{"formula": "CaNbVO6", "sg": "P1", "xc": "MACE-MPA-0 (machine-learned potential)", "volume [Å³ per atom]": 13.6}
{"formula": "tetragonal calcium copper silicide (CaCu₆Si₂)", "sg": "#123", "xc": "PET-OMAD-S (machine-learned potential)", "volume [Å³ per atom]": 13.8}
{"formula": "monoclinic Mg-Ag-Au-Zn compound Mg₂AgAu₃Zn₁₀", "sg": "#8", "xc": "PET-MAD-S 1.6 (machine-learned potential)", "volume [Å³ per atom]": 16.1}
{"formula": "monoclinic tantalum tin sulfide (Ta₂SnS₆)", "sg": "#12", "xc": "rVV10", "volume [Å³ per atom]": 23.6}
{"formula": "monoclinic Ta-Pd-Au compound Ta₄Pd₃Au", "sg": "#6", "xc": "r2SCAN+D3(BJ)-ATM", "volume [Å³ per atom]": 16.7}
{"formula": "hexagonal Ba-In compound BaIn₂", "sg": "#191", "xc": "GAM", "remark": "doubtful: it relaxed to a cell whose proportions differ from the given one's by over 8%", "volume [Å³ per atom]": 35.1}
{"formula": "tetragonal K₂HgSiTe₄", "sg": "#132", "case": "P4̄2m-ordered, unlike-pair fraction 0%", "xc": "HSE06 hybrid DFT", "volume [Å³ per atom]": 32.2}
{"formula": "TlGaSTe", "sg": "P3m1", "xc": "r2SCAN+D3(BJ)", "volume [Å³ per atom]": 28.9}
{"formula": "orthorhombic indium aluminum arsenide (In₇AlAs₈)", "sg": "#38", "xc": "PET-MAD-S 1.6 (machine-learned potential)", "volume [Å³ per atom]": 27.7}
{"formula": "CaCoNiSiGe", "sg": "P4mm", "xc": "r2SCAN meta-GGA", "volume [Å³ per atom]": 15.5}
{"formula": "rhombohedral V₅C₄N", "sg": "#166", "xc": "DFT (PBEsol)", "volume [Å³ per atom]": 8.7}
{"formula": "zinc-blende BP", "sg": "F-43m", "lab value": "volume 11.77 Å³/atom (diffraction)", "xc": "PET-MAD-S 1.6 (machine-learned potential)", "volume [Å³ per atom]": 11.7}